DFT results

We ran PBEsol on NaLaS2 (R-3m) and found that its volume is 25 Å3/atom.
When Ca3AlO (Pm-3m) (-1% [110] uniaxial strain) is calculated with HSE03 (remark: doubtful: the k-mesh, or the interpolation on it, may be too coarse), the volume is 22 Å3/atom.
We ran TM on TaB4 (P63/mmc) and found that its volume is 9 Å3/atom.
We ran PET-OMat-S (machine-learned potential) on CuGa2Te4 (P-42m) and found that its volume is 30 Å3/atom.
When chalcopyrite ZnSnP2 (+1.5% [110] uniaxial strain) is calculated with r2SCAN, the volume is 23 Å3/atom.
As measured, unstrained BP (F-43m) has a volume of 11.77 Å³/atom (diffraction). When wurtzite BP (P63mc) (-1.6% [11-20] uniaxial strain) is calculated with PET-OMat-S (machine-learned potential), the volume is 12 Å3/atom.
We ran LDA on Pb4S2SeTe (I-4m2) (at 1.5 GPa) and found that its volume is 26 Å3/atom.
When Mg4TeSe3 (Pm-3m) is calculated with HISS, the volume is 22 Å3/atom.
When GaAlP2 (P-4m2) (+0.5% equibiaxial strain in (001)) is calculated with PET-OMAD-S (machine-learned potential), the volume is 20 Å3/atom.
Experiment gives HfPd3 (P63/mmc) a volume of 15.57 Å³/atom (diffraction). When HfPd3 (Pm-3m) is calculated with HSEsol, the volume is 15 Å3/atom.
We ran r2SCAN on Nb2Ru3Al (Cmmm) and found that its volume is 15 Å3/atom.
When Cd4ZnS5 (R3m) is calculated with PBEsol, the volume is 24 Å3/atom.